{"compound": "monoclinic Sr₂CdO₃", "space_group": "C2/c", "method": "GGA-PBEsol", "volume [Å³/atom]": 15}
{"compound": "InB2N2P", "space_group": "P3m1", "method": "PET-OMAD-S (machine-learned potential)", "lowest optical phonon at the zone centre (negative if imaginary) [cm⁻¹]": -38.00}
{"compound": "tetragonal Ru₂MoAl₃", "space_group": "P4/mmm", "method": "GAM", "bulk modulus [GPa]": 191}
{"compound": "rhombohedral In₃Te₄", "space_group": "R3̄m", "system": "[112̄0]–[0001] shear strain: +2.25%", "method": "r2SCAN+D3(BJ)", "density of states within about 0.2 eV of the Fermi level [states/eV per atom]": 0.193, "energy relative to the unstrained cell [meV/atom]": 0.512, "shear stress [GPa]": 0.241}
{"compound": "tetragonal Al₃Co₃Ti₂", "space_group": "P4mm", "method": "MACE-MPA-0 (machine-learned potential)", "bulk modulus [GPa]": 139}
{"compound": "orthorhombic AuCu₅Co₄Hf₆", "space_group": "Amm2", "system": "at 8 GPa", "method": "DFT-LDA", "density of states within about 0.4 eV of the Fermi level [states/eV per atom]": 0.697}
{"compound": "monoclinic GaAlZnSe₂Te₂", "space_group": "C2", "method": "GGA-PBEsol", "calculated band gap [eV]": 1.3}
{"compound": "monoclinic C₂H₂N₆O₄", "space_group": "P2₁/c", "experiment": "volume = 11.47 Å³/atom (293 K, diffraction)", "method": "r2SCAN+rVV10", "volume [Å³/atom]": 11}
{"compound": "rhombohedral Sn₄AgRu₂", "space_group": "R3̄m", "method": "OFR2", "formation energy [eV/atom]": 0.0}
{"compound": "B1 barium oxide", "method": "HSE", "volume [Å³/atom]": 21}
{"compound": "monoclinic OsSc₂LiO₆", "space_group": "P2₁/c", "system": "biaxial ε_∥ = +0.5%, (001) plane", "method": "MACE-MPA-0 (machine-learned potential)", "energy relative to the unstrained cell [meV/atom]": 0.364, "mean in-plane stress, positive in tension [GPa]": 0.969}
{"compound": "tetragonal NbGaBa₂O₆", "space_group": "P4/mmm", "system": "uniaxial [100] strain of -2.4%, laterally clamped", "method": "MACE-MPA-0 (machine-learned potential)", "lowest optical phonon at the zone centre (negative if imaginary) [cm⁻¹]": -84.97}
{"compound": "Mg3Cu4In", "space_group": "I4/mmm", "method": "DFT-LDA", "density of states within about 0.2 eV of the Fermi level [states/eV per atom]": 0.216}
{"compound": "Cd2Zn3STe4", "space_group": "R3m", "method": "vdW-DF2", "remark": "doubtful: it includes the strain energy of another functional's geometry", "formation energy [eV/atom]": -0.5}
{"compound": "TiSe2", "space_group": "P63/mmc", "method": "r2SCAN+D3(BJ)", "density of states within about 0.2 eV of the Fermi level [states/eV per atom]": 0.281}
{"compound": "chalcopyrite copper gallium telluride", "space_group": "I4̄2d", "system": "uniaxial strain ∥ [100]: +1.5%", "experiment": "CuGaTe2 (I-42d): hole mass = 0.65 m_e (powder, doped, 300 K, density-of-states mass from measured Seebeck and Hall data)", "method": "optB88-vdW", "hole mass (harmonic mean over directions) [m_e]": 0.095}
{"compound": "Hf6RhGa2", "space_group": "P-62m", "method": "GGA-PBEsol", "formation energy [eV/atom]": -0.5}
{"compound": "MgCdNi4Ga2", "space_group": "Cmmm", "method": "GGA-PBEsol", "remark": "doubtful: it relaxed to a cell whose proportions differ from the given one's by over 8%; without LO-TO splitting", "highest zone-center phonon frequency [cm-1]": 331}
{"compound": "Y4CoTe3", "space_group": "Cmmm", "method": "SevenNet-l3i5 (machine-learned potential)", "volume [Å³/atom]": 28}
{"compound": "half-Heusler TiPtGe", "space_group": "F-43m", "system": "+0.75% uniaxial strain along [110]", "method": "HSE", "volume [Å³/atom]": 17}
{"compound": "monoclinic C₂H₂Cl₄", "space_group": "P2₁/c", "system": "at 1 GPa", "method": "r2SCAN+D3(BJ)", "remark": "without LO-TO splitting", "highest zone-center phonon frequency [cm-1]": 3116}
{"compound": "GeSnSTe", "space_group": "P4/mmm", "method": "PET-MAD-S 1.6 (machine-learned potential)", "volume [Å³/atom]": 26}
{"compound": "FeTi2Si2", "space_group": "P4/mbm", "method": "GGA-PBEsol", "net magnetic moment [μB/atom]": 0.2}
{"compound": "tetragonal Ni₃CuBa₂P₈", "space_group": "P4̄m2", "system": "uniaxial strain ∥ [110]: -2.4%", "method": "GAM", "volume [Å³/atom]": 18}